monoclinic Ti3MoAl4 (C2, #5) by DFT (PBEsol) → density of states within about 0.2 eV of the Fermi level 0.853 states/eV per atom
triclinic ZnCuP2O7 (P1, #1) by DFT (PBEsol) → net moment 0.09 μB per atom
Mg2SiO4 (Fd-3m), +3% uniaxial strain along [111] by GAM → energy relative to the unstrained cell 8.401 meV/atom, uniaxial stress, positive in tension 9.241 GPa
tetragonal YNi2Ge2 (I4/mmm, #139) by r2SCAN meta-GGA → resistivity times mean free path, ρλ (along c) 9.783 10⁻¹⁶ Ω m²
orthorhombic ScGe (scandium monogermanide) (Cmcm, #63) by DFT (PBEsol) → resistivity at 300 K 19.9 μΩ cm
SrSnSeO6 (P312) by r2SCAN meta-GGA → static permittivity 9.6
antiperovskite Ti3InN, +1% biaxial strain in the (001) plane by DFT (PBEsol) → volume 14.4 Å³ per atom
cubic ZnCu2 (Fd-3m, #227) by optPBE-vdW → volume 13.7 Å³ per atom
BaYF5 (P4/mmm), -1.5% biaxial strain in the (001) plane by r2SCAN+D3(BJ) (remark: without LO-TO splitting) → top optical phonon 441 cm⁻¹
stannite-type Cu2HgSnSe4 by GAM → lowest optical phonon at the zone centre (negative if imaginary) 36.96 cm⁻¹
monoclinic HfSn2PtS8 (C2/m, #12), +3% biaxial strain in the (100) plane, other dimensions held by PET-OMAD-S (machine-learned potential) (remark: without LO-TO splitting) → top optical phonon 316 cm⁻¹
trigonal W3Mo3Al2C4 (P3m1, #156) by PET-MAD-S 1.6 (machine-learned potential) → volume 12.4 Å³ per atom
orthorhombic Co2Al2SnSi (Imma, #74) by PBEsol+DMFT → largest lasting moment of a d shell in the paramagnet 0.280 μB, largest instantaneous moment of a d shell 1.338 μB, mass enhancement of the quasiparticles 1.510
AlLaPt (P4/nmm) by BLYP → theoretical band gap 0.00 eV
rhombohedral In4P3As (R3m, #160) by DFT (PBEsol) → volume 26.1 Å³ per atom
Cu2MnSnS4 (I-4) by DFT (PBEsol) (remark: not the ground state) → volume 19.6 Å³ per atom
MgZn5S3Se3 (P3m1), -1.2% biaxial strain in the (0001) plane by r2SCAN meta-GGA (remark: without LO-TO splitting) → top optical phonon 374 cm⁻¹
monoclinic MnVCo6In4 (C2/m, #12) by GAM (remark: doubtful) → net moment 0.70 μB per atom
tetragonal V2Pd5Pt (I4/mmm, #139) by HSE06 hybrid DFT (remark: not the ground state) → net moment 0.41 μB per atom
Sc3Sb2Se (Immm) by MGGAC → density of states within about 0.2 eV of the Fermi level 0.355 states/eV per atom
monoclinic Cd2Hg4Se5S (Cm, #8) by DFT (PBEsol) → volume 28.0 Å³ per atom
NbTiMo4 (Cmmm) by r2SCAN meta-GGA → volume 16.0 Å³ per atom
HfCoCuAl (Pmm2) by DFT (PBEsol) → bulk modulus 148 GPa
tetragonal Hf2Zr3Ga (P4/mmm, #123) by PET-OMat-S (machine-learned potential) → lowest optical phonon at the zone centre (negative if imaginary) 55.00 cm⁻¹
tetragonal AlBAs2 (P-4m2, #115), -0.8% uniaxial strain along [001] by r2SCAN meta-GGA → mean transverse strain 0.229 %
RuAl2 (Fddd) by GW (G₀W₀@HSE06) → theoretical band gap 1.10 eV [measured: band gap = 0.3 eV (polycrystal, 95% dense, Arrhenius fit of resistivity above 500 K)]
KInO2 (P63/mmc), +1% biaxial strain in the (11-20) plane by DFT (PBEsol) → static permittivity 10.8
orthorhombic MgZn3F8 (Immm, #71) by DD-RSH-CAM → theoretical band gap 11.28 eV
Y2VAsO8 (I-4m2) by SevenNet-l3i5 (machine-learned potential) → elastic constant C44 48.42 GPa, Poisson's ratio (Hill average) 0.328, longitudinal speed of sound in a polycrystal 6.566 km/s, transverse speed of sound in a polycrystal 3.323 km/s, elastic Debye temperature 462.8 K
trigonal Zr4Si2CN (P-3m1, #164), -2.25% biaxial strain in the (0001) plane by MS0 → density of states within about 0.2 eV of the Fermi level 0.323 states/eV per atom, energy relative to the unstrained cell 14.17 meV/atom, mean in-plane stress, positive in tension -6.429 GPa
B2Al2PAs3 (Cm) by PET-OMat-S+D3(BJ) (machine-learned potential) → volume 17.5 Å³ per atom
monoclinic ZrHfSe2Te2 (P2/m, #10), on the lattice of ZrTiSe2Te2 by HSE06+D3(BJ) (remark: without LO-TO splitting) → top optical phonon 261 cm⁻¹